DFT results

[HSEsol] Rb2BeO2 [I4/mmm]: volume = 20.3 Å³/atom
[TM] SrGaTaO5 [C2/c]: volume = 13.7 Å³/atom
[PBEsol] Al3PSb2 [Imm2, no. 44], ε_biax = +1.5% in the (001) plane: volume = 26.4 Å³/atom
[PET-OMat-S (machine-learned potential)] AlGa2In2Sb5 [R3m, no. 160]: volume = 32.7 Å³/atom
[HSE06] RbAu [Fm-3m]: volume = 45.5 Å³/atom; vs experimental value: RbAu (Pm-3m): volume 34.64 Å³/atom (diffraction)
[LDA] In2Ga2PAs3 [R3m], +3% biaxial strain in the (10-10) plane: volume = 25.2 Å³/atom
[SevenNet-l3i5 (machine-learned potential)] NaRb2TeF [P4/mmm]: volume = 30.9 Å³/atom
[r²SCAN+SOC] PtCu2Ag [I-4m2, no. 119]: volume = 13.9 Å³/atom